{"compound": "CaCo3ZnAl", "space_group": "P2/m", "method": "r2SCAN", "ΔE_f [eV per atom]": -0.14}
{"compound": "Rh5Sn3", "space_group": "Cmmm", "method": "r2SCAN", "lattice parameter along the a axis [Å]": 7.337, "lattice parameter b [Å]": 8.411, "unit-cell edge length c [Å]": 4.141, "D_calc [g/cc]": 11.31, "nearest-neighbor distance averaged over all atoms [Å]": 2.693}
{"compound": "CdHg5Te6", "space_group": "P31m", "method": "Stillinger-Weber (force field)", "G_H [GPa]": 15.28, "Hill Young's modulus E_H [GPa]": 40.91, "highest Gamma-point phonon wavenumber of the calculated cell [1/cm]": 186.7, "CdTe–HgTe mixing energy (P63mc endmembers as reference) [meV per atom]": 0.007, "Poisson's ratio (Hill)": 0.339, "v_L (polycrystal) [km s⁻¹]": 2.852}
{"compound": "ZrSi3C4", "space_group": "P-4m2", "method": "LDA", "ΔE_f [eV per atom]": -0.06}
{"compound": "Cd2Mg2SSe3", "space_group": "Amm2", "method": "PBEsol", "conduction-band effective mass [m_0]": 0.15}
{"compound": "Mg4ZnO5", "space_group": "Immm", "system": "-2% (010) biaxial strain", "method": "PET-OMat-S (machine-learned potential)", "κ_l,avg (300 K) [W/m·K]": 15.91, "average κ_L at 300 K (isotopically pure) [W/m·K]": 16.53}
{"compound": "LaPt3Ga4", "space_group": "P4/mmm", "method": "N12", "ΔE_f [eV per atom]": -0.81}
{"compound": "Au2RuBr6", "space_group": "R-3", "system": "cell parameters taken from Ag2RuBr6", "method": "optB88-vdW", "net magnetization [μB per atom]": 0.09}
{"compound": "Zr2TaNbO8F2", "space_group": "P2", "system": "+0.75% (001) biaxial strain", "method": "LDA", "theoretical lowest direct bandgap [eV]": 3.254}
{"compound": "Ca2TeH2", "space_group": "I4/mmm", "method": "r2SCAN", "theoretical lowest direct bandgap [eV]": 2.121}
{"compound": "ScSi2NbO8", "space_group": "I-4m2", "method": "PBEsol", "hole conductivity effective mass (directional harmonic mean) [m_0]": 2.470, "G_H [GPa]": 105.8, "Hill Young's modulus E_H [GPa]": 274.1, "C11 [GPa]": 402.5, "C12 [GPa]": 77.36}
{"compound": "AlSb", "space_group": "F-43m", "system": "+2% uniaxial strain along [110], other dimensions held", "method": "PBEsol", "strain energy per atom [meV per atom]": 3.433, "uniaxial tensile stress (negative in compression) [GPa]": 1.871}
{"compound": "CsK2InCl6", "space_group": "R3", "method": "PET-OMat-S (machine-learned potential)", "ΔE_f [eV per atom]": -1.82}
{"compound": "B7P2Bi3Sb2", "space_group": "R3m", "system": "at 2.5 GPa", "method": "HSE06", "theoretical lowest direct bandgap [eV]": 0.877}
{"compound": "Ca2MgNAs", "space_group": "P4/mmm", "method": "optPBE-vdW", "volume [A^3/atom]": 19.5}
{"compound": "PdCaF6", "space_group": "R-3", "method": "HSE06", "theoretical lowest direct bandgap [eV]": 4.360}
{"compound": "InScB2N4", "space_group": "I-42m", "method": "HSE06", "theoretical electronic band gap [eV]": 3.32}
{"compound": "1T-niobium ditelluride", "system": "2 GPa", "method": "optB88-vdW", "volume [A^3/atom]": 27.2, "experimental value": "NbTe2 (C2/m) at ambient pressure: volume 26.20 Å³/atom (diffraction)"}
{"compound": "BaSe2S", "space_group": "P-42_1m", "system": "-3% [100] uniaxial strain, lateral dimensions fixed", "method": "HSE06", "lowest optical-branch frequency at the BZ center (negative for an imaginary mode) [1/cm]": 65.80}
{"compound": "ZrSe2", "space_group": "C2/m", "method": "r2SCAN", "volume [A^3/atom]": 26.2}
{"compound": "In2AlGa3P6", "space_group": "P1", "method": "r2SCAN", "lowest optical-branch frequency at the BZ center (negative for an imaginary mode) [1/cm]": 69.91, "average high-frequency dielectric constant": 9.137, "isotropically averaged refractive index n(λ → ∞)": 3.023}
{"compound": "chalcopyrite copper gallium diselenide", "system": "+0.5% (100) biaxial strain", "method": "PBEsol", "remark": "doubtful: the gap is so narrow that the bands may be crossed or inverted", "theoretical electronic band gap [eV]": 0.11, "experimental value": "unstrained CuGaSe2 (I-42d): band gap 1.68 eV (bulk)"}
{"compound": "MgSc2N", "space_group": "R-3m", "method": "HSE12s", "lowest optical-branch frequency at the BZ center (negative for an imaginary mode) [1/cm]": 121.6}
{"compound": "LuTaN2O", "space_group": "Ima2", "method": "PBEsol", "hole conductivity effective mass (directional harmonic mean) [m_0]": 1.417, "G_H [GPa]": 109.0, "Hill Young's modulus E_H [GPa]": 282.5, "Poisson's ratio (Hill)": 0.295, "v_L (polycrystal) [km s⁻¹]": 5.825}
{"compound": "SrCoO6Cl", "space_group": "P312", "method": "HSE06", "lowest optical-branch frequency at the BZ center (negative for an imaginary mode) [1/cm]": 128.5}
{"compound": "NbP4", "space_group": "C2/c", "method": "PBEsol", "lowest optical-branch frequency at the BZ center (negative for an imaginary mode) [1/cm]": 125.0, "electron-phonon coupling strength λ": 0.336, "average distance an electron travels between collisions at 300 K [nm]": 8.032}
{"compound": "Ba2CdBi2", "space_group": "Cmc2_1", "method": "r2SCAN", "conduction-band effective mass [m_0]": 0.07}
{"compound": "CdHg2ZnTeS3", "space_group": "Cm", "method": "PBEsol", "shear sound speed (polycrystalline) [km s⁻¹]": 1.648, "elastic Debye temperature θ_D [K]": 187.2}
{"compound": "NaTl2AlF6", "space_group": "Fm-3m", "method": "r2SCAN", "theoretical lowest direct bandgap [eV]": 4.906}
{"compound": "LiHfIrGe", "space_group": "F-43m", "method": "r2SCAN", "conduction-band effective mass [m_0]": 0.41}
{"compound": "Zn5S2SeTe2", "space_group": "R3m", "system": "+1% uniaxial strain along [1-100]", "method": "r²SCAN+SOC", "theoretical electronic band gap [eV]": 0.54}
{"compound": "MgAg2SiSe2S2", "space_group": "Pc", "method": "r2SCAN", "hole conductivity effective mass (directional harmonic mean) [m_0]": 0.959, "G_H [GPa]": 15.91, "Hill Young's modulus E_H [GPa]": 43.45, "highest Gamma-point phonon wavenumber of the calculated cell [1/cm]": 512.2, "MgAg2SiSe4–MgAg2SiS4 mixing energy (Pmn21 endmembers as reference) [meV per atom]": 4.062, "Poisson's ratio (Hill)": 0.366}